First-principles data

B32 LiZn was studied in PBEsol, where its lattice constant a equals 6.040 Å, its density equals 4.360 g/cm³ and its mean distance to the nearest neighbour equals 2.615 Å. As measured, it has a = 6.221 Å.
ZrTaPtZn in #99 was studied in PBEsol, where its density of states within about 0.2 eV of the Fermi level equals 0.933 states/eV per atom and its mean Fermi velocity equals 3.750 10⁵ m/s.
Within PBE, InGa2AlO6 in Cm (-3% uniaxial strain along [100]) (remark: doubtful) is found to have a hole mass (harmonic mean over directions) of 2.843 m_e.
BaSrZr2O6 in #123 ((001) in-plane biaxial strain of +2%) was studied in PBEsol, where its theoretical smallest direct gap equals 3.300 eV.
Within PBE+U, Rb2Co3ZrF12 in #166 is found to have a lattice constant a of 7.459 Å and a lattice constant c of 19.60 Å.
Fe2SSe in #99 was studied in LDA (remark: doubtful), where its bulk modulus equals 49 GPa.
SnMgO2 in #99 was studied in PBE0@PBE, where its theoretical smallest direct gap equals 3.600 eV.
Mn2ZnS3 in C2/c was studied in vdW-DF2 (remark: not the ground state), where its net magnetic moment equals 1.5 μB per atom.
cubic perovskite caesium calcium fluoride ((001) in-plane biaxial strain of -1%) was studied in PBE0@PBE, where its theoretical smallest direct gap equals 10.31 eV.
lithium metaniobate (LiNbO3) in #12 was studied in PBE (remark: doubtful: it includes the strain energy of another functional's geometry), where its formation energy equals -2.6 eV per atom. As measured, LiNbO3 (hexagonal, R3c) has a formation enthalpy of -1365.2 kJ/mol (298 K).
Within WC, CuGaCd in #47 (-2.25% biaxial strain parallel to (001), zero out-of-plane strain) is found to have a density of states within about 0.2 eV of the Fermi level of 0.293 states/eV per atom and a mean Fermi velocity of 10.89 10⁵ m/s.
Within r2SCAN, PbB2GeO6 in #148 (remark: doubtful: it includes the strain energy of another functional's geometry) is found to have a formation energy of -2.1 eV per atom.
1T-HfS2 in P-3m1 (-3.6% biaxial strain in the (0001) plane) was studied in PET-OMat-S+D3(BJ) (machine-learned potential), where its energy relative to the unstrained cell equals 32.55 meV/atom and its mean in-plane stress, positive in tension equals -6.867 GPa.
In2Ga2SSe3 in #156 was studied in PBE+D2, where its theoretical smallest direct gap equals 0.681 eV.
Within PBE, Mg3Zn4S2Se5 in #160 (+1.12% shear deformation between [1-100] and [0001]) is found to have a mean electron effective mass of 0.15 electron masses.
Within r2SCAN, L12 Au3Ni (at 2 GPa) is found to have a theoretical band gap of 0.0 eV.
Within PBEsol, RuTe2 in Pa-3 (remark: without LO-TO splitting) is found to have a highest zone-center phonon frequency of 235 cm⁻¹. In the lab, it shows a highest zone-centre phonon of 247 cm⁻¹ (single crystal, 80 K, far-infrared reflectance peak).
MgCdTi2O6 in R3 was studied in PBE, where its lattice constant a equals 5.211 Å, its lattice constant c equals 14.44 Å, its density equals 4.818 g/cm³, its mean distance to the nearest neighbour equals 1.941 Å, its shortest distance from Cd to its first shell of neighbours equals 2.224 Å and its longest distance from Cd to its first shell of neighbours equals 2.438 Å.
Within SevenNet-0 (machine-learned potential), Cr2WMoN4 in #25 ((001) in-plane biaxial strain of -0.75%) is found to have an energy relative to the unstrained cell of 2.188 meV/atom and a mean in-plane stress, positive in tension of -4.909 GPa.
Ru4GeSi3 in #146 was studied in LDA, where its volume equals 13 Å³ per atom.
Within r2SCAN+D3(BJ), Mo3ReS8 in #187 (-3.6% biaxial strain parallel to (0001), zero out-of-plane strain) is found to have a density of states within about 0.4 eV of the Fermi level of 0.210 states/eV per atom, an energy relative to the unstrained cell of 33.71 meV/atom and a mean in-plane stress, positive in tension of -9.316 GPa.
Within r2SCAN, Ba3Si4 in #136 ((110) in-plane biaxial strain of +1.5%) is found to have a volume of 32 Å³ per atom.
Within SCAN, Ir4Pd4GeSi7 in #6 (+4.5% shear deformation between [010] and [001]) is found to have a density of states within about 0.4 eV of the Fermi level of 0.217 states/eV per atom.
Within PET-OMAD-S (machine-learned potential), TaWGe2Si2 in #8 is found to have a bulk modulus of 179 GPa.